Calculated properties

DFT-PBEsol predicts that cobalt at a substitutional site (CoNi) in fcc nickel (1 in 27) has a substitution energy of -0.06 eV.

DFT-PBEsol gives the (11-20) surface of ZrWC2 (P-6m2) (6.1 Å film) a mean distance to the nearest neighbour of 2.081 Å, a distance between the film's outermost nuclei of 4.827 Å and a shortest distance between two atoms of 1.976 Å.

DFT-PBE predicts that Zn2SSe (P63mc) has a lattice constant a of 3.951 Å, a lattice constant c of 12.94 Å, a density of 4.591 g/cm³, a mean distance to the nearest neighbour of 2.392 Å and a shortest distance between two atoms of 2.361 Å.

DFT-PBE predicts that a two-dimensional crystal of alpha-hafnium nitride bromide (1 layer) has an electron affinity of 3.96 eV.

DFT-r2SCAN predicts that an indium atom occupying a tin lattice site (InSn) in SnGeSi2O8 (Pm) (1 in 4) has a calculated widest gap near the Fermi level of 3.143 eV and a calculated gap between filled and empty levels of 0.000 eV.

DFT-PBE predicts that the (10-10) surface of delafossite copper indium oxide (R-3m) (3.9 Å film) has a mean distance to the nearest neighbour of 1.869 Å, a distance between the film's outermost nuclei of 3.121 Å and a shortest distance between two atoms of 1.728 Å.

DFT-PBEsol gives the (110) surface of zinc-blende ZnSe (6.0 Å film) an electron affinity of 3.74 eV. In experiments on it, the electron affinity is 4.12 eV ((110) face, photoemission ionisation energy minus band gap).

DFT-PBEsol predicts that Pb4S3Se (R-3m) has a lattice constant a of 4.205 Å and a lattice constant c of 41.19 Å.

vdW-DF-cx gives a two-dimensional crystal of Pd5AlI2 (I4/mmm) (2 layers) a work function of 4.55 eV.

DFT (LDA) gives a (0001) film of TaSi2 (about 9 Å thick, with As for the outermost Si) a density of states within about 0.2 eV of the Fermi level of 0.331 states/eV per atom.

PET-OMat-S (machine-learned potential) predicts that the (100) surface of SrAgCoAs2 (P4/nmm) (8.7 Å film) has a surface energy of 0.73 J/m2.

PBE+rVV10L predicts that the (11-20) surface of hexagonal-diamond germanium (P63/mmc) (10.0 Å film, hydrogen-capped) has an electron affinity of 3.44 eV.

DFT-PBEsol gives potassium sodium niobate (P4/mmm) (remark: doubtful: the cell and its end members may not have kept one structure) an energy of mixing from NaNbO3 and KNbO3 in the P4/mbm structure of 7.407 meV/atom.

DFT (LDA) gives Zr3C2 (R-3c) a density of states within about 0.4 eV of the Fermi level of 0.621 states/eV per atom.

DFT-r2SCAN gives a (100) film of SiO2 (about 8 Å thick) an electron affinity of 3.55 eV.

DFT-PBE gives InAlO3 (R32) a formation energy of -2.20 eV/atom.

DFT-PBEsol gives the (001) surface of PbBi (Fm-3m) (16.0 Å film) a density of states within about 0.2 eV of the Fermi level of 0.739 states/eV per atom.

PET-MAD-S 1.6 (machine-learned potential) gives a germanium atom occupying an aluminum lattice site (GeAl) in B2 nickel monoaluminide (1 in 16) a substitution energy of 1.30 eV.

HSE06@PBE gives wurtzite aluminum nitride a calculated smallest direct gap of 5.723 eV. Measurements on it find a band gap of 6.2 eV (wurtzite, 298 K).

PET-MAD-S 1.6 (machine-learned potential) predicts that InGaAl2Sb4 (Cm) has a volume of 30.7 Å³/atom.

HSE06@PBE predicts that the (111) surface of vacancy-ordered double perovskite cesium hexabromostannate (18.7 Å film) has an ionization energy of 7.07 eV.

DFT (LDA) gives magnesium sulfide (P42/mnm) a mean electron effective mass of 0.26 m_e.

WC predicts that the (11-20) surface of BAlNP (R3m) (9.5 Å film) has an ionization energy of 5.06 eV.

DFT (LDA) predicts that a two-dimensional crystal of PtSSe (C2/m) (3 layers) has an ionization energy of 5.40 eV.